First-principles data

Ca4MnFeN4 (Cm, no. 8) was studied in SOGGA (remark: not the ground state), where its volume equals 14.8 Å³ per atom.
Within optPBE-vdW, ordered GaTeBr0.5I0.5 (Cm, no. 8) (constrained to the Al2Te2BrI lattice) (remark: without LO-TO splitting) is found to have a highest Γ-point phonon frequency of 267 1/cm.
ordered GeBiTe0.5Se2.5 (Cm, no. 8) was studied in r2SCAN+rVV10 (remark: doubtful: it includes the strain energy of another functional's geometry), where its formation energy equals -0.34 eV per atom.
ordered InP0.25As0.25Sb0.5 (I-4, no. 82) was studied in GGA-PBEsol, where its incompressibility equals 51 GPa.
Within PBEsol+D3(BJ), In2Ga2Te5S (Cm) (remark: doubtful: it includes the strain energy of another functional's geometry) is found to have an excess enthalpy over a mechanical mixture of Cmc21 InGaS3 and Cmc21 InGaTe3 of 35.78 meV/atom.
La2Ag2Al (Immm, no. 71) (constrained to the Ca2Ag2Al lattice) was studied in HSE06 (remark: without LO-TO splitting), where its highest Γ-point phonon frequency equals 268 1/cm.
Within GGA-PBEsol, Lu10PN (P2/m, no. 10) is found to have a density of states within about 0.4 eV of the Fermi energy of 1.030 states/eV per atom, a G_Hill of 33.83 GPa, a polycrystalline Young's modulus (Hill) of 84.35 GPa, a Poisson's ratio from the Hill-averaged bulk and shear moduli of 0.247, a longitudinal wave velocity of the polycrystalline aggregate of 3.159 km s⁻¹ and a transverse wave speed c_T in a polycrystalline solid of 1.831 km s⁻¹.
BaCdPt2O6 (Amm2, no. 38) was studied in HSE06, where its calculated energy band gap equals 2.29 eV.
Within r2SCAN+D3(BJ)-ATM, Cs2CaCd2Te4 (C2/m, no. 12) is found to have a static dielectric constant of 10.2.
Within B3LYP, CaInAlS4 (Cmcm, no. 63) is found to have a calculated minimum direct band gap of 2.920 eV.
SrClBr (R-3m, no. 166) was studied in LDA, where its volume equals 28.8 Å³ per atom.
ZrTi2Al4 (I4/mmm, no. 139) was studied in optB88-vdW, where its formation energy equals -0.45 eV per atom.
Within GGA-PBEsol, LiCa2AgBr6 (R3) (+4.5% uniaxial strain along [1-100]) (remark: without LO-TO splitting) is found to have a highest Γ-point phonon frequency of 239 1/cm.
As measured, Mg2GeO4 (Fd-3m) has a volume of 10.01 Å³/atom (diffraction). γ-Mg2GeO4 was studied in HSE06, where its volume equals 10.0 Å³ per atom.
Within r²SCAN, Sc2ZrInO (P4/mmm, no. 123) is found to have a density of states within about 0.4 eV of the Fermi energy of 0.707 states/eV per atom.
Within r²SCAN, IrCu4Al5 (P4/m, no. 83) is found to have a volume of 13.0 Å³ per atom.